Computed values

Calculations on Zr₃V₃N₄ (R32) with DFT (PBEsol) yield a K_0 of 244 GPa. Calculations on Ba₃AlO₅ (I4/mcm) with MACE-MPA-0 (machine-learned potential) yield a ΔE_f of -2.72 eV per atom. With PBE0, we obtain for ordered Al₀.₆In₀.₄As (Imm2) a mean atomic volume of 24.9 Å³/atom. With MACE-MPA-0 (machine-learned potential), we obtain for ordered NaSe₀.₇₅S₀.₂₅ (P3m1) (remark: without LO-TO splitting) a top zone-centre optical mode of 348 cm⁻¹. Calculations on wurtzite HgS with DFT (r2SCAN) (remark: without LO-TO splitting) yield a top zone-centre optical mode of 282 cm⁻¹. In experiments on HgS (P3121), the highest zone-centre phonon is 342 cm⁻¹ (Raman and infrared spectroscopy). Calculations on RuAg (P3m1) with DFT (PBEsol) yield a net magnetic moment μ of 0.05 Bohr magnetons per atom. With DFT (PBEsol), we obtain for Cs₃SbTe₃ (R3m) a C13 of 7.71 GPa, a C33 of 31.51 GPa, a C44 of 5.95 GPa, a ν_H of 0.262, a longitudinal wave velocity of the polycrystalline aggregate of 2.048 km s⁻¹ and a speed of sound (shear waves, polycrystal) of 1.163 km s⁻¹. With DFT (PBEsol), we obtain for ZrWGe₂Si₂ (P4mm) a K_0 of 163 GPa. With DFT (LDA), we obtain for LiBaScSb2 (I-4m2) a mean atomic volume of 28.0 Å³/atom. With DFT (PBEsol), we obtain for ordered Si₀.₅Ge₀.₅O₂ (C222₁) (remark: doubtful) a ν_H of -0.075. Calculations on Sr₂MnO₂Cl₂ (I4/mmm) (ε_[001] = +1.6%, uniaxial) with hybrid DFT (HSE06) yield a mean atomic volume of 19.0 Å³/atom. With DFT (PBEsol), we obtain for MgZnPbSnSe₄ (P2/m) (fixed MgZnPbSnS₄ cell) a DOS within ~0.2 eV of E_F of 0.076 states/eV per atom. With DFT (r2SCAN), we obtain for Al2B3N4As (Imm2) a calculated density of 3.962 g cm⁻³, an average distance from each atom to its closest neighbor of 1.770 Å, an a-axis lattice constant of 2.937 Å, a unit cell dimension b of 2.944 Å, a length of lattice vector c of 21.07 Å and an As-site bond length averaged over the 4 nearest neighbours of 1.969 Å. With DFT (r2SCAN), we obtain for MgZn4SSe4 (I-4m2) (+2% uniaxial strain along [001]) a calculated bandgap of 2.16 eV. Calculations on TiRu7 (P-6m2) with SevenNet-0 (machine-learned potential) yield a ΔE_f of -0.03 eV per atom. With DFT (r2SCAN), we obtain for Ba₂Cu₃AgO₄ (C2/m) (ε_[010] = +1%, uniaxial) (remark: without LO-TO splitting) a top zone-centre optical mode of 624 cm⁻¹. With DFT (PBEsol), we obtain for V₂Zn₂C (R3̄m) a DOS within ~0.2 eV of E_F of 0.608 states/eV per atom, a Hill shear modulus of 52.43 GPa, an aggregate Young's modulus Y (VRH) of 139.6 GPa, a C11 of 261.2 GPa, a C12 of 96.36 GPa and a C13 of 73.44 GPa. Calculations on half-Heusler MgNiSb with DFT (r2SCAN) yield a mean atomic volume of 18.3 Å³/atom. Calculations on HfAu5 (P-62m) with DFT (r2SCAN) yield a ρ(300 K) of 24.7 μΩ·cm. With DFT (LDA), we obtain for AgNi₂VS₄ (P4̄2m) a calculated bandgap of 0.00 eV. With hybrid DFT (HSE06), we obtain for BaHfP₂ (C2/m) a DOS within ~0.4 eV of E_F of 0.098 states/eV per atom. With DFT (r2SCAN), we obtain for SrAlPdGe2 (I-4m2) a DOS within ~0.2 eV of E_F of 0.228 states/eV per atom, an isotropically averaged Drude plasma energy of 4.310 eV, an intraband plasma frequency ω_p (E ∥ ab) of 4.666 eV, a c-axis Drude plasma frequency of 3.491 eV, an orientationally averaged ρλ figure of merit of 21.33 10⁻¹⁶ Ω m² and a bulk resistivity × MFP, basal plane of 18.66 10⁻¹⁶ Ω m². Calculations on NbHgI₄ (C2/m) with r2SCAN+D3(BJ) yield a lowest Γ-point phonon frequency excluding acoustic modes (imaginary reported as negative) of 27.00 cm⁻¹. Calculations on Y₂ScInN₄ (P4mm) ((001)-plane biaxial strain: +2%) with SCAN yield a calculated bandgap of 0.89 eV.